First-principles data

compound  symmetry  system  experimental value  method  remark  result
Al2 O6 Sc1 Y1  I-42m, tetragonal  -  -  MACE-MPA-0 (machine-learned potential)  -  atomic volume 9.9 A^3/atom
As3 Ga4 P1  R3m, rhombohedral  -  As3 Ga4 P1 (alloy, F-43m): band gap 1.72 eV (film, photoluminescence)  PW91  -  theoretical smallest valence-to-conduction band gap at the same k-point 0.482 eV
In3PAsSb  Imm2  -0.75% biaxial strain in the (001) plane  -  GGA-PBE  -  energy relative to the unstrained structure 0.949 meV/atom; ⟨σ_∥⟩ (tension positive) -0.527 GPa
Mg3 S1 Se2  P3m1, trigonal  -  -  r²SCAN  doubtful: it includes the strain energy of another functional's geometry  ΔE_f -1.53 eV atom⁻¹
F3 N3 Y4  C2, monoclinic  -  -  GGA-PBEsol  -  atomic volume 15.4 A^3/atom
Au7 In1 O4  C2/m, monoclinic  -  -  HSE06@PBE  -  theoretical band-gap energy 1.02 eV
Mn1 Se3 Sn1  R3, rhombohedral  -  -  MACE-MPA-0 (machine-learned potential)  -  elastic stiffness c44 11.39 GPa; VRH Poisson's ratio 0.279; longitudinal sound speed in the polycrystalline material 3.119 km/s; v_t (polycrystal) 1.728 km/s; Debye characteristic temperature from elastic data 196.4 K
YScAs2  P4/mmm  -  -  MACE-MPA-0 (machine-learned potential)  -  atomic volume 23.0 A^3/atom
Ge1 N8 Si3 Sn2  Pm, monoclinic  -  -  LDA  doubtful: it includes the strain energy of another functional's geometry  ΔE_f -0.73 eV atom⁻¹
Bi1 O6 Rb1 Ru2  P4/mmm, tetragonal  on the lattice of KBiRu2O6  -  vdW-DF2  -  D(E) averaged from about 0.2 eV below to about 0.2 eV above E_F 0.566 states/eV per atom
LaScTa2S8  Cm  -  -  GGA-PBE  -  unit-cell edge length a 18.16 Å; unit-cell parameter b 4.835 Å; cell length c 6.751 Å; D_calc 4.515 g cm⁻³; mean nearest-neighbour (NN) spacing 2.416 Å; angle between the a and c axes of the conventional cell 95.42 deg
Ag1 Au1 Sn1  R3m, rhombohedral  -  -  TPSS  -  D(E) averaged from about 0.2 eV below to about 0.2 eV above E_F 0.358 states/eV per atom
CO2  C2221  -  -  rSCAN  -  theoretical smallest valence-to-conduction band gap at the same k-point 7.801 eV
Cu2PbGeS4  I-4  +2.4% biaxial strain in the (001) plane, other dimensions held  unstrained Cu2PbGeS4 (trigonal): band gap 1.55 eV  HSE  -  theoretical band-gap energy 1.43 eV
Al1 N5 Sc4  R-3m, rhombohedral  -  -  r²SCAN  -  theoretical band-gap energy 0.53 eV
Co1 Cu1 Ge1 Si1  Pm, monoclinic  -0.8% uniaxial strain along [010]  -  GGA-PBEsol  -  D(E) averaged from about 0.2 eV below to about 0.2 eV above E_F 0.352 states/eV per atom; energy relative to the unstrained structure 0.264 meV/atom; uniaxial stress σ (positive in tension) -0.855 GPa